First-principles data

| crystal | space group | system | method | volume [Å³/atom] | expt. |
|---|---|---|---|---|---|
| ClCsMn₂O₇V₂ | Pma2 | - | r2SCAN+U | 16.9 | - |
| layered double perovskite BaCo₂LaO₆ | - | - | r²SCAN | 11.6 | - |
| Fe3Sn7 | Im-3m | - | r²SCAN | 21.0 | - |
| GeSiTe₃ | P3̄1m | - | r²SCAN | 30.3 | - |
| CdTeI | C2/m | - | r²SCAN | 39.0 | - |
| TmFeO3 | Pnma | - | r²SCAN | 10.9 | volume 11.10 Å³/atom (diffraction) |
| GaIrSr₂ | R3m | - | rev-vdW-DF2 | 32.1 | - |
| CoF₆Ru | R3̄ | - | r²SCAN | 12.4 | - |
| Li2Fe3F8 | P-1 | - | r2SCAN+U | 11.1 | - |
| CaCuO₇V₂ | P2/c | - | r2SCAN+U | 13.8 | volume 13.67 Å³/atom (diffraction) |
| SnTe2 | I-42d | - | r²SCAN | 40.0 | - |
| AuSb | P6₃/mmc | - | r²SCAN | 23.7 | - |
| Y₂CH₂ | P3̄m1 | - | optB86b-vdW | 13.8 | volume 13.88 Å³/atom (diffraction) |
| AsSn | Pm3̄m | - | r²SCAN | 22.6 | - |
| CoTb₆Te₂ | Pmc2₁ | nonmagnetic calculation | r2SCAN+rVV10 | 26.1 | - |
| Mg2TaN3 | Cmc21 | - | PBE0 | 13.2 | - |